Simulation summary

We ran DFT-HSE06 on a sheet of Ga2SeS (remark: doubtful) and found that its E_vac − E_CBM is 3.47 eV.

We ran revPBE+D3(BJ) on Rb3Bi(0001) surface (P6_3/mmc, No. 194) (17.4 Å slab) and found that its E_vac − E_CBM is 1.96 eV.

We ran DFT (LDA) on InGa2Al2P5(100) surface (Imm2, No. 44) (5.8 Å slab) and found that its E_vac − E_CBM is 5.35 eV.

We ran DFT-PBEsol on yttrium orthoaluminate(11-20) surface (R-3c, No. 167) (7.9 Å slab) and found that its E_vac − E_CBM is 2.51 eV.

We ran DFT-PBEsol on Ca2Si2As3Br3(010) surface (Cm, No. 8) (6.2 Å slab) and found that its E_vac − E_CBM is 3.97 eV.

We ran HSE03 on the (110) surface of RbKBrI (P4/mmm) (3.5 Å film) and found that its E_vac − E_CBM is 1.53 eV.

When a neutral Se-on-Te antisite defect (next to 2 Bi and 4 Sb) in a sheet of BiSbSe2Te (20-atom simulation cell) is calculated with PBE0@PBE, the E_vac − E_CBM is 4.44 eV.

When LuGaO3(11-20) surface (R3c, No. 161) (5.4 Å slab) is calculated with r2SCAN+D3(BJ), the E_vac − E_CBM is 3.35 eV.

We ran HSE03 on CdMgO2(10-10) surface (R-3m, No. 166) (4.5 Å slab) and found that its E_vac − E_CBM is 4.58 eV.

As measured, PbTe (Fm-3m) has an electron affinity of 4.6 eV (photoemission). When rock-salt lead telluride(001) surface (19.3 Å slab) is calculated with DFT-HSE06, the E_vac − E_CBM is 3.48 eV.

We ran PBE+D3(BJ) on a sheet of Hf2TiS6 (C2/m) (2 layers) and found that its E_vac − E_CBM is 5.61 eV.

When a sheet of Pb2Sn2SO3 is calculated with HSE06@PBE, the E_vac − E_CBM is 2.33 eV.

When GeSi5(100) surface (Imm2, No. 44) (H-passivated thin film, t = 3.9 Å) is calculated with DFT-HSE06, the E_vac − E_CBM is 2.64 eV.

When scandium aluminate(100) surface (C2/m, No. 12) (10.6 Å slab) is calculated with DFT (LDA), the E_vac − E_CBM is 4.92 eV.

When a two-dimensional structure of monoclinic germanium phosphide (C2/m, No. 12) (thickness 1 layer) is calculated with DFT (LDA), the E_vac − E_CBM is 4.25 eV.

We ran DFT (LDA) on a sheet of In3Ga3Se4Te2 (Cm) (2 layers) (remark: doubtful) and found that its E_vac − E_CBM is 4.54 eV.

When alpha-NaFeO2-type potassium bismuth sulfide(11-20) surface (6.2 Å slab) is calculated with DFT-r2SCAN, the E_vac − E_CBM is 3.34 eV.

We ran HSE06@PBE on the (10-10) surface of wurtzite AlP (P63mc) (13.4 Å film) and found that its E_vac − E_CBM is 3.67 eV.

We ran rev-vdW-DF2 on a two-dimensional structure of Ge2Sb2S5 (P-3m1, No. 164) (thickness of 2 layers) and found that its E_vac − E_CBM is 5.10 eV.

When Bi-site In in a sheet of BiSbTe3 (1 in every 4 substituted) is calculated with PBE+D3 (remark: doubtful), the E_vac − E_CBM is 4.60 eV.

Experiment gives the (110) surface of GaAs (F-43m) an electron affinity of 4.07 eV (single crystal, (110) face, photoelectric threshold minus gap). We ran DFT-PBEsol on the (110) surface of zinc-blende GaAs (F-43m) (8.0 Å film) and found that its E_vac − E_CBM is 4.05 eV.

We ran DFT-PBEsol on the (111) surface of C (Fd-3m) (8.2 Å film, hydrogen-capped) and found that its E_vac − E_CBM is 0.81 eV.

We ran DFT (LDA) on a two-dimensional structure of monoclinic germanium arsenide (C2/m, No. 12) (thickness 1 layer) and found that its E_vac − E_CBM is 4.04 eV.

When the (110) surface of AgAlTe2 (I-42d) (8.8 Å film) is calculated with DFT (LDA), the E_vac − E_CBM is 4.18 eV.

We ran DFT-PBE on barium hexafluorostannate(11-20) surface (R-3, No. 148) (7.6 Å slab) and found that its E_vac − E_CBM is 4.03 eV.

When BN (cubic, F-43m) is measured, the electron affinity is -0.3 eV. When a two-dimensional structure of boron nitride (P-6m2, No. 187) (thickness of 2 layers) is calculated with DFT (LDA) (remark: doubtful), the E_vac − E_CBM is 1.81 eV.

We ran DFT-PBEsol on the (110) surface of GeSiO4 (I41md) (6.5 Å film) and found that its E_vac − E_CBM is 5.59 eV.

Measurements on GeSe (Pnma) find an electron affinity of 4.27 eV (ionisation energy less the band gap). When a two-dimensional structure of α-germanium selenide (Pnma, No. 62) (thickness of 3 layers) is calculated with rev-vdW-DF2, the E_vac − E_CBM is 3.85 eV.

In the lab, GeS (Pnma) shows an electron affinity of 4.11 eV (photoemission ionisation energy minus band gap). When a two-dimensional structure of orthorhombic germanium monosulfide (Pnma, No. 62) (thickness of 2 layers) is calculated with HSE06@PBE, the E_vac − E_CBM is 3.18 eV.

When Mg2CdHg2S2Te3(010) surface (Cm, No. 8) (4.4 Å slab) is calculated with DFT-r2SCAN, the E_vac − E_CBM is 3.41 eV.

When a (110) slab of aluminum antimonide (thickness ≈ 9 Å, P substituted for the outermost Sb) is calculated with DFT-PBE, the E_vac − E_CBM is 4.30 eV.

When a two-dimensional structure of HfZrSe4 (P2/c, No. 13) (thickness 1 layer) is calculated with HSE06@PBE, the E_vac − E_CBM is 4.63 eV.